Computed values

crystal, symmetry, system, functional, volume [Å³ per atom], experiment
TiVB3, I4_1/amd, non-spin-polarized, r2SCAN, 9, -
TmCu3I6, P-31m, -, r2SCANh, 34, -
Ga5Pu3O12, Ia-3d, -, r2SCAN, 12, -
ZrPd6Zn, P4/mmm, -, r2SCAN, 15, -
scandium monoarsenide (ScAs), P6_3/mmc, -, r2SCAN, 21, ScAs (Fm-3m): volume = 20.39 Å³/atom (diffraction)
AuVO4, C2/c, -, r2SCAN+U, 15, -
BiZnHf2Ti3NbO16, P-1, -, r2SCAN+rVV10, 11, -
VNi12CuZn2, P4/mmm, -, r2SCAN, 11, -
Cd2SeS, I41/amd, -, r2SCAN, 22, -
copper(I) antimonide (Cu3Sb), P6_3/mmc, -, r2SCAN+rVV10, 14, -
Ti12O23(O2), C2/m, -, r2SCAN, 12, -
niobium(III) chloride (NbCl3), Amm2, -, r2SCAN+rVV10, 25, -
Li2TlCa4InO8, P4mm, -, r2SCAN+rVV10, 13, -
CuTcO4, Fd-3m, -, r2SCAN+U+rVV10, 13, -
ScTaBC, Cmcm, -, r2SCAN, 12, -
Mg8TcSn7Sb16, P-4, -, r2SCAN+rVV10, 34, -
SrMgSbF, R-3m, -, r2SCAN+rVV10, 25, -
Cu5Sn4, P1, -, r2SCAN, 18, -
MnHf2N4, Fd-3m, -, r2SCAN, 12, -
Mg10Ni5Sc4O21, C2/m, -, HSE06, 10, -
Ga3AlN4, I-42m, -, r2SCAN, 11, -
KCa2Ta3O10, P21/m, no spin, r2SCAN, 14, -
MnIr2, Cm, -, r2SCAN, 14, -
VMoC, P31m, -, r2SCAN, 12, -